Calculated properties

| compound | space group | functional | remark | result | experiment |
|---|---|---|---|---|---|
| Sn2CuAgNi4 | #123 | SevenNet-l3i5 (machine-learned potential) | doubtful: it relaxed to a cell whose proportions differ from the given one's by over 8% | elastic constant C44 55.82 GPa | - |
| Sr2HfTiO6 | P4mm | SevenNet-l3i5 (machine-learned potential) | - | elastic constant C44 73.16 GPa; highest zone-centre vibration of the computed cell 789.5 cm⁻¹ | - |
| ordered Cd0.2Zn0.8S0.8Te0.2 | #160 | SevenNet-l3i5 (machine-learned potential) | - | elastic constant C44 7.70 GPa; Poisson's ratio (Hill average) 0.387 | - |
| AlInMgO4 | #160 | MACE-MPA-0 (machine-learned potential) | - | elastic constant C44 72.91 GPa; Poisson's ratio (Hill average) 0.311; longitudinal speed of sound in a polycrystal 7.163 km/s; transverse speed of sound in a polycrystal 3.752 km/s; elastic Debye temperature 553.0 K | - |
| Rh3Co7 | P3m1 | SevenNet-l3i5 (machine-learned potential) | - | elastic constant C44 59.12 GPa; Poisson's ratio (Hill average) 0.339 | - |
| Ti3Cd2O8 | #166 | MACE-MPA-0 (machine-learned potential) | - | elastic constant C44 30.13 GPa; highest zone-centre vibration of the computed cell 672.0 cm⁻¹; Poisson's ratio (Hill average) 0.344; longitudinal speed of sound in a polycrystal 6.427 km/s; transverse speed of sound in a polycrystal 3.133 km/s; elastic Debye temperature 442.6 K | - |
| CoPt3Ni2 | P4/mmm | EAM (force field) | - | elastic constant C44 89.77 GPa; Poisson's ratio (Hill average) 0.376; longitudinal speed of sound in a polycrystal 4.253 km/s; transverse speed of sound in a polycrystal 1.897 km/s; elastic Debye temperature 273.1 K | - |
| BiTlSeTe | #160 | PET-OMAD-S (machine-learned potential) | - | elastic constant C44 28.55 GPa; Poisson's ratio (Hill average) 0.281; longitudinal speed of sound in a polycrystal 2.651 km/s; transverse speed of sound in a polycrystal 1.462 km/s; elastic Debye temperature 154.3 K | - |
| Sn2ScSbSe5 | #156 | rVV10 | - | elastic constant C44 24.13 GPa; highest zone-centre vibration of the computed cell 233.6 cm⁻¹; Poisson's ratio (Hill average) 0.276 | - |
| CoFeMn | #156 | PET-OMat-S (machine-learned potential) | - | elastic constant C44 109.9 GPa; Poisson's ratio (Hill average) 0.232; longitudinal speed of sound in a polycrystal 6.252 km/s; transverse speed of sound in a polycrystal 3.694 km/s; elastic Debye temperature 560.0 K | - |
| Al2CuCo | #123 | SevenNet-0 (machine-learned potential) | - | elastic constant C44 38.36 GPa | - |
| InCuSe2 | #115 | LDA | doubtful | elastic constant C44 32.61 GPa; Poisson's ratio (Hill average) 0.347; longitudinal speed of sound in a polycrystal 4.115 km/s; transverse speed of sound in a polycrystal 1.994 km/s; elastic Debye temperature 232.4 K | InCuSe2 (I-42d): Poisson's ratio 0.35 (polycrystal, 295 K, from pulse-echo speeds of sound), longitudinal speed of sound 4.143 km/s (polycrystal, 295 K, ultrasonic pulse-echo); InCuSe2 (chalcopyrite, I-42d): Debye temperature 218 K; InCuSe2 (diamond-like, I-42d): transverse speed of sound 2.1 km/s (literature experiment) |
| Zr2Hf2C3 | #160 | PET-MAD-S 1.6 (machine-learned potential) | - | elastic constant C44 58.42 GPa | - |
| MgGeO3 | R32 | rigid-ion Morse (force field) | - | elastic constant C44 87.85 GPa | - |
| YLa | #156 | SevenNet-0 (machine-learned potential) | - | elastic constant C44 4.90 GPa; Poisson's ratio (Hill average) 0.426; longitudinal speed of sound in a polycrystal 2.585 km/s; transverse speed of sound in a polycrystal 0.928 km/s; elastic Debye temperature 96.09 K | - |
| ordered In0.5Ga0.5Se | #164 | PET-MAD-S 1.6+D3(BJ) (machine-learned potential) | - | elastic constant C44 9.40 GPa; Poisson's ratio (Hill average) 0.261 | - |
| In4GaPAs4 | I-4m2 | PBEsol | doubtful | elastic constant C44 37.96 GPa; Poisson's ratio (Hill average) 0.294; Vickers hardness (empirical estimate) 4.318 GPa; longitudinal speed of sound in a polycrystal 4.265 km/s; transverse speed of sound in a polycrystal 2.305 km/s; elastic Debye temperature 256.8 K | - |
| ordered GaP0.6As0.4 | #160 | PET-MAD-S 1.6 (machine-learned potential) | - | elastic constant C44 40.01 GPa | - |
| Cd2BaCTe | #156 | PET-MAD-S 1.6 (machine-learned potential) | - | elastic constant C44 30.84 GPa; Poisson's ratio (Hill average) 0.279; longitudinal speed of sound in a polycrystal 3.647 km/s; transverse speed of sound in a polycrystal 2.018 km/s; elastic Debye temperature 226.1 K | - |
| BeK4PAs | #160 | PET-MAD-S 1.6 (machine-learned potential) | - | elastic constant C44 4.41 GPa; Poisson's ratio (Hill average) 0.316; longitudinal speed of sound in a polycrystal 3.910 km/s; transverse speed of sound in a polycrystal 2.028 km/s; elastic Debye temperature 210.9 K | - |
| ZrSrO3 | #127 | PBEsol | - | elastic constant C44 90.44 GPa; Poisson's ratio (Hill average) 0.246; longitudinal speed of sound in a polycrystal 7.177 km/s; transverse speed of sound in a polycrystal 4.165 km/s; elastic Debye temperature 573.9 K | ZrSrO3 (Pnma): Poisson's ratio 0.25 |
| ordered Mg1.5Zn0.5GeO4 | #164 | MACE-MPA-0+D3(BJ) (machine-learned potential) | - | elastic constant C44 49.75 GPa; highest zone-centre vibration of the computed cell 752.6 cm⁻¹; Poisson's ratio (Hill average) 0.324; longitudinal speed of sound in a polycrystal 6.395 km/s; transverse speed of sound in a polycrystal 3.264 km/s; elastic Debye temperature 487.5 K | - |
| Al3ScO6 | #146 | SevenNet-l3i5 (machine-learned potential) | - | elastic constant C44 107.3 GPa; highest zone-centre vibration of the computed cell 699.5 cm⁻¹; Poisson's ratio (Hill average) 0.274; longitudinal speed of sound in a polycrystal 9.578 km/s; transverse speed of sound in a polycrystal 5.346 km/s; elastic Debye temperature 837.8 K | - |
| TiWGe | P-62m | PET-OMat-S (machine-learned potential) | - | elastic constant C44 86.23 GPa; Poisson's ratio (Hill average) 0.329; longitudinal speed of sound in a polycrystal 5.148 km/s; transverse speed of sound in a polycrystal 2.598 km/s; elastic Debye temperature 344.7 K | - |
| ordered Ga0.5In0.5Sb | #156 | PBE | doubtful | elastic constant C44 18.86 GPa; Poisson's ratio (Hill average) 0.275; Vickers hardness (empirical estimate) 3.243 GPa | - |
| MgZn5O6 | P31m | MACE-MPA-0 (machine-learned potential) | - | elastic constant C44 36.16 GPa; Poisson's ratio (Hill average) 0.358; longitudinal speed of sound in a polycrystal 6.052 km/s; transverse speed of sound in a polycrystal 2.848 km/s; elastic Debye temperature 412.7 K | - |
| Fe2SnSi | P-6m2 | PET-OMat-S (machine-learned potential) | - | elastic constant C44 49.12 GPa; highest zone-centre vibration of the computed cell 353.8 cm⁻¹ | - |
| ordered InP0.5Sb0.5 | #166 | PET-OMAD-S (machine-learned potential) | - | elastic constant C44 31.71 GPa | - |
| Nb4C3N | #187 | MACE-MPA-0 (machine-learned potential) | - | elastic constant C44 50.40 GPa; Poisson's ratio (Hill average) 0.371 | - |
| Al2S3 | R-3c | PBEsol | - | elastic constant C44 51.99 GPa; Poisson's ratio (Hill average) 0.269; longitudinal speed of sound in a polycrystal 7.803 km/s; transverse speed of sound in a polycrystal 4.389 km/s; elastic Debye temperature 564.5 K | - |
| Al2In5As5Sb2 | #160 | SevenNet-0 (machine-learned potential) | - | elastic constant C44 14.95 GPa; Poisson's ratio (Hill average) 0.335; Vickers hardness (empirical estimate) 2.488 GPa | - |
| ordered Hf0.2Ti0.8N | #166 | GFN1-xTB (tight binding) | - | elastic constant C44 108.4 GPa; Poisson's ratio (Hill average) 0.291 | - |